## WMo3S8 (Pmm2), biaxial ε∥ = -1.6%, (010) plane
GFN1-xTB (tight binding) results
remark: doubtful: it relaxed to a cell whose proportions differ from the given one's by over 8%
conduction-band effective mass: 0.93 mₑ

## AlGa3O6 (Cm), [001] axis strained uniaxially by +1%
GFN1-xTB (tight binding) results
atomic volume: 11.1 A^3/atom

## SnGeO4 (R-3m)
MACE-MPA-0 (machine-learned potential) results
atomic volume: 25.5 A^3/atom

## Na2CO3 (C2/m), +2% uniaxial strain along [001]
PBEsol results
atomic volume: 11.6 A^3/atom
observed: unstrained Na2CO3 (C2/m): volume = 11.52 Å³/atom (diffraction)

## beta-Ge3N4 (P63/m), -1% biaxial strain in the (0001) plane
PBE results
lattice strain Δd/d0 of the (0001) planes: 0.491 %

## Al2CaSi2 (P-3m1), in the SrAl2Si2 lattice
vdW-DF-C09 results
density of states within about 0.2 eV of the Fermi energy: 0.119 states/eV per atom

## InGa2P3 (P3m1), -2.4% biaxial strain in the (11-20) plane
HSE06@PBE results
calculated smallest valence-to-conduction band gap at the same k-point: 1.629 eV

## PtSnS2Se2, two-dimensional structure
HSE06 results
calculated band gap Eg: 1.56 eV

## TaTlO4 (Cmc21), biaxial ε∥ = -0.8%, (001) plane
PBE results
maximum first-shell bond length around thallium: 2.530 Å
lattice strain Δd/d0 of the (001) planes: 0.453 %

## HgSiN2 (P3m1)
AM05 results
remark: doubtful
density of states within about 0.2 eV of the Fermi energy: 0.088 states/eV per atom

## Ta2SnMnO8 (C2/m), spin-polarized, FM
r²SCAN results
magnetization M: 0.42 μB per atom

## KRbBrI (P4/mmm), biaxially strained by +3.6% in the (001) plane, cell otherwise fixed
PBE0 results
calculated band gap Eg: 5.55 eV

## K2Sn2O3 (I213), +1.6% biaxial strain in the (111) plane, other dimensions held
PET-MAD-S 1.6 (machine-learned potential) results
E_strained − E_unstrained: 2.109 meV/atom
average in-plane stress (tensile positive): 0.956 GPa

## GeMgO2 (P21/m)
r²SCAN results
formation energy from the elements: -1.88 eV/atom

## CoRhAl2 (P4/mmm)
PET-OMat-S (machine-learned potential) results
compression modulus: 180 GPa

## SnGeSiN4 (Cm)
mBJ results
calculated smallest valence-to-conduction band gap at the same k-point: 2.271 eV

## Zn3P2 (Ia-3), biaxial ε∥ = +1%, (001) plane
PBE results
atomic volume: 19.0 A^3/atom
observed: unstrained Zn3P2 (P42/nmc): volume = 18.59 Å³/atom (diffraction)

## wurtzite AlSb, biaxial ε∥ = +2.4%, (0001) plane
PBE results
remark: without LO-TO splitting
highest phonon wavenumber at q = 0 (without LO–TO splitting): 303 cm^-1
observed: unstrained AlSb (F-43m): highest zone-centre phonon = 319 cm⁻¹ (infrared reststrahlen reflectivity)

## Ge3SiO8 (C2)
GLLB-SC results
hole effective mass (harmonic mean over directions): 3.497 mₑ

## ZnNiLa2S6 (R-3), biaxial ε∥ = +2%, (0001) plane
SevenNet-0 (machine-learned potential) results
atomic volume: 20.2 A^3/atom

## Ga2HgBa2O6 (R-3m)
PBE+D3 results
remark: doubtful
hole effective mass (harmonic mean over directions): 1.166 mₑ

## TiBiO3 (Pm-3m)
PBE+rVV10L+U results
density of states within about 0.2 eV of the Fermi energy: 0.457 states/eV per atom

## NiHfGe5 (P4/mmm)
PBEsol results
atomic volume: 17.0 A^3/atom

## fcc Ru
LDA results
remark: doubtful
density of states within about 0.2 eV of the Fermi energy: 1.015 states/eV per atom